BAlAsBi (P3m1) was studied in DFT (PBE), where its ρ equals 5.945 g cm⁻³, its average nearest-neighbour interatomic distance equals 2.278 angstrom, its unit-cell parameter a equals 3.952 angstrom, its length of lattice vector c equals 6.643 angstrom and its mean distance between the bismuth site and the 3 closest atoms equals 2.429 angstrom.
Within DFT (PBE), CsMo₂Se₆ (Fd3̄m) is found to have a ρ of 4.520 g cm⁻³, an average nearest-neighbour interatomic distance of 2.684 angstrom, a unit-cell parameter a of 13.29 angstrom and a mean distance between the molybdenum site and the 6 closest atoms of 2.505 angstrom.
CrTaNb2N4 (R-3m) was studied in DFT (PBEsol), where its ρ equals 9.858 g cm⁻³, its average nearest-neighbour interatomic distance equals 2.137 angstrom, its unit-cell parameter a equals 3.061 angstrom, its length of lattice vector c equals 29.58 angstrom and its mean distance between the chromium site and the 6 closest atoms equals 2.073 angstrom.
Sr₂HfSnO₆ (P4/mbm) was studied in DFT (PBEsol), where its ρ equals 7.070 g cm⁻³, its average nearest-neighbour interatomic distance equals 2.163 angstrom, its unit-cell parameter a equals 5.704 angstrom and its length of lattice vector c equals 8.207 angstrom.
IrAg₂NiAl₄ (Pmm2) was studied in DFT (PBEsol), where its ρ equals 8.147 g cm⁻³, its average nearest-neighbour interatomic distance equals 2.572 angstrom, its unit-cell parameter a equals 2.808 angstrom, its b equals 4.292 angstrom, its length of lattice vector c equals 9.718 angstrom and its mean distance between the silver site and the 8 closest atoms equals 2.757 angstrom.
Ta₂SnS₆ (C2/m) was studied in PBE+D3(BJ), where its ρ equals 6.265 g cm⁻³, its average nearest-neighbour interatomic distance equals 2.502 angstrom, its unit-cell parameter a equals 11.42 angstrom, its b equals 3.218 angstrom, its length of lattice vector c equals 10.20 angstrom and its β (conventional cell) equals 107.8 deg.
Pb₂SnZr₃O₉ (P3̄m1) was studied in DFT (r2SCAN), where its ρ equals 7.263 g cm⁻³, its average nearest-neighbour interatomic distance equals 2.189 angstrom, its unit-cell parameter a equals 5.889 angstrom, its length of lattice vector c equals 7.238 angstrom and its mean distance between the zirconium site and the 6 closest atoms equals 2.089 angstrom.
Within DFT (r2SCAN), NaTa₂O₅ (Cmmm) is found to have a ρ of 7.939 g cm⁻³, an average nearest-neighbour interatomic distance of 2.075 angstrom, a unit-cell parameter a of 4.065 angstrom, a b of 12.26 angstrom, a length of lattice vector c of 3.900 angstrom and a mean distance between the tantalum site and the 5 closest atoms of 1.983 angstrom.
MgHg₅S₆ (P3m1) was studied in DFT (PBEsol), where its ρ equals 6.756 g cm⁻³, its average nearest-neighbour interatomic distance equals 2.523 angstrom, its unit-cell parameter a equals 4.143 angstrom, its length of lattice vector c equals 20.17 angstrom and its mean distance between the mercury site and the 4 closest atoms equals 2.544 angstrom.
Within DFT (PBE), LaGe₂TaO₈ (I4̄m2) is found to have a ρ of 6.312 g cm⁻³, an average nearest-neighbour interatomic distance of 1.860 angstrom, a unit-cell parameter a of 7.045 angstrom, a length of lattice vector c of 6.288 angstrom and a mean distance between the germanium site and the 4 closest atoms of 1.782 angstrom.
Within DFT (PBEsol), MgHg₂Se₃ (Immm) is found to have a ρ of 8.208 g cm⁻³, an average nearest-neighbour interatomic distance of 2.766 angstrom, a unit-cell parameter a of 4.002 angstrom, a b of 5.544 angstrom, a length of lattice vector c of 12.08 angstrom and a mean distance between the mercury site and the 6 closest atoms of 2.844 angstrom.
rock-salt GeS (Fm-3m) was studied in rev-vdW-DF2, where its ρ equals 4.392 g cm⁻³, its average nearest-neighbour interatomic distance equals 2.705 angstrom, its unit-cell parameter a equals 5.410 angstrom and its minimum nearest-neighbour distance for Ge equals 2.705 angstrom. Experiment gives GeS (amorphous) a density of 3.31 g/cm³ (red-brown form, specific gravity).
Within DFT (PBE), Li₆MoO₆ (R3̄) is found to have a ρ of 3.002 g cm⁻³, an average nearest-neighbour interatomic distance of 1.924 angstrom, a unit-cell parameter a of 5.730 angstrom, a length of lattice vector c of 13.63 angstrom and a mean distance between the molybdenum site and the 6 closest atoms of 1.940 angstrom.
Within DFT (PBEsol), CaAl₂Ge₂ (P3̄m1) is found to have a ρ of 3.757 g cm⁻³, an average nearest-neighbour interatomic distance of 2.629 angstrom, a unit-cell parameter a of 4.164 angstrom, a length of lattice vector c of 7.042 angstrom and a mean distance between the calcium site and the 6 closest atoms of 3.010 angstrom. As measured, it has a = 4.175, c = 7.173 Å (powder, X-ray diffraction).
Within DFT (r2SCAN), YAl₂Si₂ (P3̄m1) is found to have a ρ of 3.307 g cm⁻³, an average nearest-neighbour interatomic distance of 2.590 angstrom, a unit-cell parameter a of 4.180 angstrom, a length of lattice vector c of 6.604 angstrom and a mean distance between the yttrium site and the 6 closest atoms of 2.969 angstrom. In the lab, YAl2Si2 (P-3m1) shows a = 4.195, c = 6.581 Å (powder, X-ray diffraction).
Within DFT (PBE), NaYZr₂O₆ (Amm2) (started as Cm) is found to have a ρ of 4.544 g cm⁻³, an average nearest-neighbour interatomic distance of 2.091 angstrom, a unit-cell parameter a of 8.283 angstrom, a b of 5.741 angstrom, a length of lattice vector c of 5.999 angstrom and a minimum nearest-neighbour distance for Zr of 2.022 angstrom.
antifluorite Li₂Se was studied in DFT (r2SCAN), where its ρ equals 2.892 g cm⁻³, its average nearest-neighbour interatomic distance equals 2.587 angstrom, its unit-cell parameter a equals 5.974 angstrom and its mean distance between the lithium site and the 4 closest atoms equals 2.587 angstrom. Measurements on it find a density of 2.91 g/cm³ and a = 6.017 Å (295 K).
Zr₃GeO₈ (Amm2) was studied in DFT (PBE), where its ρ equals 5.763 g cm⁻³, its average nearest-neighbour interatomic distance equals 1.970 angstrom, its unit-cell parameter a equals 3.632 angstrom, its b equals 6.930 angstrom, its length of lattice vector c equals 10.86 angstrom and its mean distance between the germanium site and the 4 closest atoms equals 1.913 angstrom.
Na₂YAuF₆ (Fm3̄m) was studied in DFT (PBE), where its ρ equals 3.789 g cm⁻³, its average nearest-neighbour interatomic distance equals 2.402 angstrom, its unit-cell parameter a equals 9.211 angstrom and its mean distance between the fluorine site and the 2 closest atoms equals 2.303 angstrom.
Within DFT (PBEsol), ordered InSb₀.₅As₀.₅ (F4̄3m) is found to have a ρ of 5.687 g cm⁻³, an average nearest-neighbour interatomic distance of 2.688 angstrom and a unit-cell parameter a of 12.58 angstrom.
AuZn (R3̄m) was studied in DFT (PBEsol), where its ρ equals 13.96 g cm⁻³, its average nearest-neighbour interatomic distance equals 2.732 angstrom, its unit-cell parameter a equals 2.884 angstrom, its length of lattice vector c equals 12.99 angstrom and its minimum nearest-neighbour distance for Au equals 2.732 angstrom.
Within DFT (r2SCAN), Sn2ZrSiGe4 (Cm) (Cm order with 0% unlike pairs) is found to have a ρ of 5.336 g cm⁻³, an average nearest-neighbour interatomic distance of 2.520 angstrom, a unit-cell parameter a of 13.24 angstrom, a b of 8.405 angstrom, a length of lattice vector c of 9.687 angstrom and a β (conventional cell) of 131.7 deg.
Within DFT (PBEsol), TiPdSi (F4̄3m) is found to have a ρ of 6.175 g cm⁻³, an average nearest-neighbour interatomic distance of 2.516 angstrom, a unit-cell parameter a of 5.811 angstrom and a mean distance between the palladium site and the 8 closest atoms of 2.516 angstrom.
Within DFT (r2SCAN), wurtzite InN (P63mc) is found to have a ρ of 6.860 g cm⁻³, an average nearest-neighbour interatomic distance of 2.161 angstrom, a unit-cell parameter a of 3.548 angstrom, a length of lattice vector c of 5.722 angstrom and a mean distance between the indium site and the 4 closest atoms of 2.164 angstrom. Experiment gives InN (P63mc) a density of 6810 kg/m³ (wurtzite, 300 K) and a = 3.545, c = 5.703 Å (wurtzite, 298 K).